How well do first-principles methods describe CaSiO3-walstromite?

Lattice thermal conductivity at 300 K. Calculations give 3 W/(m K) with r²SCAN and 2.97 W/(m K) with Boltzmann equation in r2SCAN. Measurements give 2.5 W/(m K) (thermal conductivity, wollastonite) and 4.03 W/(m K) (thermal conductivity, wollastonite, polycrystal, 298 K, average over crystal orientations).

Formation energy. Calculations give -3.172 eV/atom with MACE-MPA-0 (machine-learned potential), -3.3 eV/atom with the RPA on formation and cohesion (on r2SCAN's orbitals), -3.11 eV/atom with TM, -3.262 eV/atom with r²SCAN, -3.107 eV/atom with GGA-PBEsol, -3.047 eV/atom with SevenNet-0 (machine-learned potential), -3.117 eV/atom with HSE, -3.05 eV/atom with SOGGA, -3.3 eV/atom with r2SCAN+D3(BJ)-ATM, -3.094 eV/atom with SevenNet-l3i5+D3(BJ) (machine-learned potential) and -3.311 eV/atom with r2SCAN+rVV10. In the lab it is -1635 kJ/mol, or -3.389 eV/atom (formation enthalpy, triclinic).

Volume. Calculations give 12.53 Å³/atom with r²SCAN, 12.35 Å³/atom with r2SCAN+rVV10 and 12.68 Å³/atom with HSE. Experiment gives 12.18 Å³/atom (diffraction) and 13.36 Å³/atom (diffraction).